DFT results

- ordered PbS0.5Se0.5 (space group P2/m), under biaxial strain of +1% in the (010) plane: HSE06 computed band-gap energy 0.66 eV [lab value: unstrained PbS0.5Se0.5 (alloy, Fm-3m): band gap 0.33 eV (300 K)]
- Rb2Mn3PdO6 (rubidium manganese palladium oxide) (space group R3m): PBE+U average volume per atom 18.7 Å³ per atom
- Ga6N3AsP2 (space group P31m): PBE (remark: doubtful: it includes the strain energy of another functional's geometry) formation enthalpy -0.11 eV/atom
- IrCo3GeSi3 (space group R3), at 7.5 GPa: MACE-MPA-0 (machine-learned potential) average volume per atom 11.5 Å³ per atom
- LaAgSTe (space group P2_1/c), under biaxial strain of +1.6% in the (010) plane: PBE longest La–neighbour distance in the first coordination sphere 3.017 Å, out-of-plane strain normal to (010) -1.322 %
- In2GaSb3 (indium gallium antimonide) (space group Imm2), uniaxially strained by +1.2% along [100]: AM05 (remark: doubtful: the gap is so narrow that the bands may be crossed or inverted) computed band-gap energy 0.02 eV
- HfTiO4 (space group Pc), -0.8% biaxial strain in the (001) plane: PBEsol strain energy E_s 1.485 meV per atom, average in-plane normal stress (+ tensile, − compressive) -2.748 GPa
- ordered Sn0.5Ge0.5 (space group P3m1): PBEsol computed band-gap energy 0.00 eV
- Al2B4N5As (space group P3m1): PBE+D3(BJ) formation enthalpy -0.62 eV/atom
- TiAl2 (space group Cmmm), +1.5% uniaxial strain along [001]: MEAM (force field) average volume per atom 16.5 Å³ per atom [lab value: unstrained TiAl2 (Cmmm): volume 16.09 Å³/atom (diffraction)]
- ordered Sn0.5Si0.5O2 (space group Cmmm), uniaxially strained by +1.6% along [100]: PBE+D3 strain energy E_s 3.184 meV per atom, applied uniaxial stress (σ > 0 for tension) 5.989 GPa
- ordered Cd0.5Hg0.5S (space group R3m): r²SCAN density 6.067 g/cm3, average nearest-neighbor distance 2.555 Å, cell parameter a 4.183 Å, lattice parameter c 20.43 Å, Cd-site bond length averaged over the 4 nearest neighbours 2.550 Å
- La-123 (La-123), under biaxial strain of +3% in the (001) plane: r²SCAN average in-plane normal stress (+ tensile, − compressive) 7.304 GPa
- Ba8NBi4F (space group C2/m): PET-MAD-S 1.6 (machine-learned potential) lowest zone-center optical phonon frequency (negative if imaginary) -141.8 cm-1
- NbSn3S8 (niobium tin sulfide) (space group Pm): rev-vdW-DF2 density 4.321 g/cm3, average nearest-neighbor distance 2.528 Å, cell parameter a 6.436 Å, b 3.623 Å, lattice parameter c 11.63 Å, conventional unit-cell parameter β 90.26 degrees
- tetragonal diplatinum silicide: PBE ρλ figure of merit for basal-plane transport 17.49 10⁻¹⁶ Ω m², out-of-plane (c-axis) ρλ product 6.552 10⁻¹⁶ Ω m²
- Mn-Fe-Pt compound MnFePt2 (space group I-4m2), uniaxially strained by -0.5% along [001]: LDA (VWN) mean density of states in a window of roughly ±0.2 eV centred on E_F 0.810 states/eV per atom, average Fermi velocity 2.873 10⁵ m/s, spin polarisation in the vicinity of the Fermi level 56.65 %, highest spin magnetic moment among all atomic sites 3.362 μ_B
- Ni2AsBi (space group P-6m2): PBE computed band-gap energy 0.00 eV
- Al3PAs2 (space group Imm2), -1% uniaxial strain along [010]: PBEsol hole eff. mass (directional harmonic avg.) 0.273 mₑ, strain energy E_s 0.773 meV per atom, applied uniaxial stress (σ > 0 for tension) -1.129 GPa
- InGaAlSb3 (space group Cm): PBE (remark: doubtful: it includes the strain energy of another functional's geometry) formation enthalpy -0.13 eV/atom
- CuSn3O4 (space group P4mm): rev-vdW-DF2 average volume per atom 16.8 Å³ per atom
- CoCdO3 (space group Pnma): PBE mean density of states in a window of roughly ±0.4 eV centred on E_F 0.716 states/eV per atom, highest spin magnetic moment among all atomic sites 0.956 μ_B, E − E(C2/c) 84.88 meV per atom
- ordered Hf0.2Zr0.8N (space group C2/m), [010]–[100] shear strain: +3%: PBE average nearest-neighbor distance 2.250 Å, shortest Hf nearest-neighbour distance 2.226 Å, longest Hf–neighbour distance in the first coordination sphere 2.284 Å
- pyrochlore Cd2Ru2O7: SevenNet-l3i5 (machine-learned potential) polycrystalline longitudinal sound velocity 6.244 km s⁻¹, speed of sound (shear waves, polycrystal) 3.108 km s⁻¹, elastic Debye temperature θ_D 450.3 K
- MgAl2O4 spinel (space group Fd-3m), -1.5% biaxial strain in the (001) plane, other dimensions held: rigid-ion Morse (force field) strain energy E_s 6.097 meV per atom, average in-plane normal stress (+ tensile, − compressive) -7.210 GPa
- AuAlO2 (gold aluminum oxide) (space group P3m1): PBE+D3(BJ) cell parameter a 2.996 Å, lattice parameter c 6.555 Å, density 8.338 g/cm3, average nearest-neighbor distance 1.895 Å
- Ca2Cd2AlAs (calcium cadmium aluminum arsenide) (space group P-6), under biaxial strain of +0.5% in the (0001) plane: PBEsol mean density of states in a window of roughly ±0.4 eV centred on E_F 0.293 states/eV per atom, strain energy E_s 0.220 meV per atom, average in-plane normal stress (+ tensile, − compressive) 0.389 GPa
- ordered In0.5Ga0.5S (space group R3m): PBE+D3(BJ) average electron effective mass 0.16 mₑ
- Sr2AsVO6 (space group P4/mmm): PBEsol density 5.684 g/cm3, average nearest-neighbor distance 2.090 Å, cell parameter a 3.851 Å, lattice parameter c 7.821 Å, As-site bond length averaged over the 6 nearest neighbours 1.937 Å
- LiMoPO5 (space group Pnma): LDA formation enthalpy -2.38 eV/atom
- W-Ru-Co compound WRu2Co (space group P4/mmm), keeping the TaRu2Co lattice: PBEsol direction-averaged resistivity scaling figure of merit (ρ_0λ) 7.351 10⁻¹⁶ Ω m², ρλ figure of merit for basal-plane transport 6.888 10⁻¹⁶ Ω m², out-of-plane (c-axis) ρλ product 8.494 10⁻¹⁶ Ω m²
- CuSn2ZnO4 (copper tin zinc oxide) (space group P4mm): PBE+D3(BJ) formation enthalpy -0.98 eV/atom